Formula & Symmetry & System & Functional & Volume [Å³/atom] & observed \\
\hline
Ti$_5$Mo$_2$C$_3$N$_4$ & No. 8 & - & DFT-PBEsol & 9.6 & - \\
CoFe & No. 2 & - & DFT-PBE & 11.4 & CoFe (Pm-3m): volume = 11.66 Å³/atom (diffraction) \\
TlScS2 & P63/mmc & - & DFT (LDA) & 21.5 & - \\
Na$_2$NCl & No. 187 & - & PET-MAD-S 1.6 (machine-learned potential) & 19.0 & - \\
BeZrCTe & No. 160 & - & rev-vdW-DF2 & 16.7 & - \\
Si2GeSn & P3m1 & +1.5% uniaxial strain along [11-20] & PET-OMAD-S (machine-learned potential) & 24.2 & - \\
LiCuTa2O6 & R3, rhombohedral & - & DFT-PBE & 11.1 & - \\
InB2N3 & P3m1 & - & DFT-PBE & 9.0 & - \\
Mn$_4$Fe$_3$AgO$_{12}$ & No. 204 & - & PBE+U & 10.4 & - \\
TiNb$_2$TaC$_4$ & No. 10 & +0.8% biaxial strain parallel to (010) & DFT-PBE & 11.1 & - \\
Si2N2O & Cmc21 & - & DFT (LDA) & 11.6 & volume = 11.70 Å³/atom (diffraction) \\
HfZrGe2O8 & I-4 & -1.5% biaxial strain in the (001) plane & SevenNet-0 (machine-learned potential) & 10.5 & - \\
Lu$_3$ScS$_4$ & No. 221 & - & DFT-r2SCAN & 18.9 & - \\
AlNbO$_4$ & No. 31 & - & DFT-PBEsol & 13.1 & - \\
TaWCo$_6$ & No. 123 & uniaxially strained by -3.6% along [110] & PET-OMat-S (machine-learned potential) & 11.6 & - \\
C49 ZrSi$_2$ & - & - & DFT-r2SCAN & 16.8 & volume = 16.79 Å³/atom (diffraction) \\